Computed values

r2SCAN run on Cs3TaS4 (space group I-43m) finished: atomic volume = 38 Å^3/atom; vs experiment: Cs3TaS4 (Pnma): volume 35.46 Å³/atom (153 K, diffraction)
LAK run on rhombohedral Na₄BaP₂ (space group R3̄m, no. 166) finished: atomic volume = 25 Å^3/atom
r2SCAN run on monoclinic TlSr₂TaO₆ (space group P2₁/c, no. 14) finished: atomic volume = 14 Å^3/atom
HSE06 run on monoclinic B₃O₄NH₂ (space group C2, no. 5) finished: atomic volume = 6 Å^3/atom
HSE06+D3 run on α-BiI (space group C2/m) finished: atomic volume = 38 Å^3/atom; vs experiment: volume 39.31 Å³/atom (diffraction)
r2SCAN run on Sr2CuTaO6 (space group C2/m) finished: atomic volume = 12 Å^3/atom
r2SCAN run on KPd3TlS2 (space group R-3m) finished: atomic volume = 24 Å^3/atom
r2SCAN run on orthorhombic LiGaO₂ (space group Cmc2₁, no. 36), NSP calculation finished: atomic volume = 9 Å^3/atom; vs experiment: LiGaO2 (Pna21): volume 10.75 Å³/atom (diffraction)
r2SCAN run on hexagonal YFePt₂ (space group P6₃/mmc, no. 194) finished: atomic volume = 19 Å^3/atom
r2SCAN+rVV10 run on CrPS3 (space group C2/m) finished: atomic volume = 20 Å^3/atom
r2SCAN+rVV10 run on orthorhombic RbNa₂BO₃ (space group Pmmn, no. 59) finished: atomic volume = 15 Å^3/atom; vs experiment: volume 13.81 Å³/atom (diffraction)
HSE06 run on K3BSe3 (space group R3m) finished: atomic volume = 36 Å^3/atom
r2SCAN run on orthorhombic IrGe (space group Cmc2₁, no. 36) finished: atomic volume = 16 Å^3/atom; vs experiment: IrGe (Pnma): volume 15.37 Å³/atom (diffraction)
PBE run on ScMg5Pt6Sn3 (space group P3m1) finished: atomic volume = 20 Å^3/atom
r2SCAN run on KBH4 (space group Fm-3m) finished: atomic volume = 13 Å^3/atom; vs experiment: KBH4 (P42/nmc): volume 12.01 Å³/atom (diffraction)
r2SCAN+U run on Li5Mn4O10 (space group P1) finished: atomic volume = 9 Å^3/atom
r2SCAN run on LuYFe3Co (space group P63mc) finished: atomic volume = 16 Å^3/atom
r2SCAN run on monoclinic Cs₂CoS₃ (space group C2/m, no. 12) finished: atomic volume = 33 Å^3/atom
r2SCAN run on tetragonal CrTiSbO₆ (space group P4₂nm, no. 102) finished: atomic volume = 11 Å^3/atom
r2SCAN run on orthorhombic LiMn₃CuP₃ (space group Pmn2₁, no. 31) finished: atomic volume = 17 Å^3/atom
r2SCAN+U run on orthorhombic CrGeO₄ (space group Cmmm, no. 65) finished: atomic volume = 9 Å^3/atom
r2SCAN+rVV10 run on orthorhombic PtO₂ (space group Cmmm, no. 65), NSP calculation finished: atomic volume = 13 Å^3/atom
r2SCAN run on trigonal LaGdO₃ (space group P3̄m1, no. 164) finished: atomic volume = 15 Å^3/atom
r2SCAN run on LaYBrCl2 (space group C2/m) finished: atomic volume = 30 Å^3/atom